Crystal & Symmetry & Case & Method & Remark & Resistivity ρ at 300 K [μΩ·cm] & observed \\
\hline
MgLu3O & Pmmm & - & r2SCAN & - & 37.3 & - \\
Ti4CN2O & P2/m & - & r2SCAN & - & 20.9 & - \\
Hf2Ru & I4/mmm & - & PBEsol & - & 23.1 & - \\
Au2As & Immm & - & PBEsol & - & 35.1 & - \\
niobium monoxide & Pm-3m & - & PBEsol & - & 14.7 & resistivity 21 μΩ cm (295 K) \\
Ba2MgIn3 & Cm & - & r2SCAN & - & 66.7 & - \\
Si2CGe & P3m1 & +2.4% (0001) biaxial strain & r2SCAN & doubtful & 121.5 & - \\
Nb3Ta2Mo4 & P-3m1 & - & PBEsol & - & 7.5 & - \\